Simulation summary

As measured, PbO (P4/nmm) at ambient pressure has a volume of 19.63 Å³/atom (78 K, diffraction). According to rVV10, plumbous oxide (PbO) in Pnma, No. 62 (pressure: 3 GPa) has a mean atomic volume of 18.0 A^3/atom.